We ran r²SCAN and r²SCAN+rVV10 on As₂SeS₂ in P2₁/c and found that its static dielectric constant is 11.8.
We ran r²SCAN+U and HSE06 on Sr₂FeO₃ in Immm and found that its static dielectric constant is 13.8.
When ErBi₂O₄Br in P4/mmm is calculated with r2SCAN, the static dielectric constant is 23.0.
When YInTe3 in Ama2 is calculated with r²SCAN and r²SCAN+rVV10, the static dielectric constant is 12.0.
When KHgSbS₃ in C2/c is calculated with r²SCAN and r²SCAN+rVV10, the static dielectric constant is 14.0.
We ran r2SCAN on Ag₂MgSiS₄ in I4̄2m and found that its static dielectric constant is 7.7.
We ran r²SCAN+U and HSE06 on Bi6CoO8(SO4)2 in C2 and found that its static dielectric constant is 22.7.
We ran r²SCAN and r²SCAN+rVV10 on Sr₂ZnSbAs in Cmc2₁ and found that its static dielectric constant is 16.2.
In the lab, K3Co(CN)6 (monoclinic, P21/c) shows a static permittivity of 5 (single crystal, doped with 0.5% Cr). When K3Co(CN)6 in P21/c is calculated with r2SCAN, the static dielectric constant is 5.5.
When AsPO₅ in C2/c is calculated with r2SCAN, the static dielectric constant is 8.9.
In experiments on YAlO3 (phase not stated), the static permittivity is 16 (77 K, at 10 GHz). When yttrium orthoaluminate in Pmc2₁ is calculated with r2SCAN, the static dielectric constant is 13.4.
We ran r²SCAN and r²SCAN+rVV10 on tetragonal rubidium hexaiodotellurate in P4/mnc (remark: has imaginary modes) and found that its static dielectric constant is 10.2.
We ran r²SCAN+U and HSE06 on Mg₂Mn(PO₄)₂ in P2₁/c and found that its static dielectric constant is 5.8.
We ran r²SCAN and r²SCAN+rVV10 on MgHg₂Se₂S in Cmc2₁ and found that its static dielectric constant is 14.1.
We ran r2SCAN on lithium zinc germanate in Pmn2₁ and found that its static dielectric constant is 6.6.
When Cu₂WTe₄ in I4̄2m is calculated with r²SCAN and r²SCAN+rVV10, the static dielectric constant is 11.0.
We ran r²SCAN and HSE06 on MgCrN2 in P63/mmc and found that its static dielectric constant is 20.0.
When Ba₂La₄CuPtO₁₀ in Cmmm is calculated with r²SCAN and HSE06, the static dielectric constant is 27.7.
Experiment gives SrWO4 (I41/a) a static permittivity of 8.6 (powder, microwave permittivity measurement). We ran r2SCAN on strontium tungstate in P4/nbm and found that its static dielectric constant is 9.2.
We ran r²SCAN and r²SCAN+rVV10 on ScInS₃ in P2₁/m and found that its static dielectric constant is 15.2.
We ran r²SCAN and HSE06 on AgTiF₆ in P1̄ and found that its static dielectric constant is 9.2.
We ran r²SCAN and r²SCAN+rVV10 on Sr₅N₂S₂ in C2/m and found that its static dielectric constant is 15.1.
We ran r2SCAN on YAlCO in P6₃mc and found that its static dielectric constant is 17.4.
When magnesium boron nitride in P4/mmm is calculated with r2SCAN, the static dielectric constant is 13.2.